Computed values

crystal, symmetry, case, method, volume per atom [Å^3/atom], experiment
Pt3ZnGa2, P4/mmm, -, MACE-MPA-0 (machine-learned potential), 15, -
Sn4Ge7Si, P3m1, -, MACE-MPA-0 (machine-learned potential), 27, -
FrOsF6, R-3m, +2% biaxial strain parallel to (10-10), r2SCAN+D3(BJ)-ATM, 20, -
Y10ZnIn, I4/mmm, -, DFT-HSE06, 31, -
Co3Si, P63/mmc, +1.2% uniaxial strain parallel to [0001], MS-B86bl, 10, -
Mg5ZnO6, P2/m, -, DFT-PBEsol, 9, -
ScAlN2, P4/mmm, -, PET-OMat-S (machine-learned potential), 10, -
Ti3MoRu2, P4/mmm, -, DFT-r2SCAN, 15, -
Mg2ZnCd3Se4Te2, Cm, -, DFT-HSE06, 29, -
NiPdAu2Sb8, I4/mmm, -, MACE-MPA-0 (machine-learned potential), 25, -
Au2Pd, I4/mmm, -, AM05, 16, -
GeSiO4, Cmmm, at 16 gigapascals, DFT-PBEsol, 8, -
body-centered cubic Ta, -, +2% uniaxial strain parallel to [001], PET-OMat-S (machine-learned potential), 18, unstrained Ta (Im-3m): volume 18.06 Å³/atom (diffraction)
Li2CdSiSe3Te, Cm, -, WC, 25, -
Zn2ScPd2, C2/m, -, DFT-r2SCAN, 16, -
AuBiS2, R-3m, +1.5% biaxial strain parallel to (0001), WC, 29, -
wurtzite BP, P63mc, -, DFT-PBEsol, 12, BP (F-43m): volume 11.77 Å³/atom (diffraction)
YScSn2, Pm, -, PET-MAD-S 1.6 (machine-learned potential), 26, -
Ba2SrCaAg, P4/mmm, -, PET-OMat-S (machine-learned potential), 52, -
Sr2MgAl, P4mm, -, DFT-PBEsol, 34, -
KYS2, P-3m1, -, DFT (LDA), 24, "KYS2 (R-3m): volume 25.54 Å³/atom (293 K, diffraction)"
RbMgTlF4, I4mm, -1.2% biaxial strain in the (001) plane, r2SCAN+D4, 16, -
Mg2Sc6O, Fm-3m, -, DFT-r2SCAN, 21, -
Ta3TiVN5, P3m1, -, DFT-HSE06, 10, -
BN, P-6m2, at 1.5 gigapascals, GFN1-xTB (tight binding), 9, BN (F-43m) at ambient pressure: volume 5.91 Å³/atom (diffraction)
InTe, R3m, -3% biaxial strain in the (0001) plane, HSE06+D3(BJ), 32, unstrained InTe (Fm-3m): volume 29.22 Å³/atom (diffraction)
Ca2CrN2, C2/m, -, MACE-MPA-0 (machine-learned potential), 16, -
WAl4, I4/m, -, MACE-MPA-0 (machine-learned potential), 15, -
CoNi2Ga, P4/mmm, -3% uniaxial strain parallel to [001], HSEsol, 11, -
Na2SnTeO6, R3, +1% uniaxial strain parallel to [0001], DFT-r2SCAN, 13, unstrained Na2SnTeO6 (P21/c): volume 11.35 Å³/atom (diffraction)
TiW3, P4/mmm, -, LAK, 16, -
hexagonal close-packed Ir, -, +3.6% biaxial strain parallel to (11-20), OFR2, 15, unstrained Ir (Fm-3m): volume 14.15 Å³/atom (diffraction)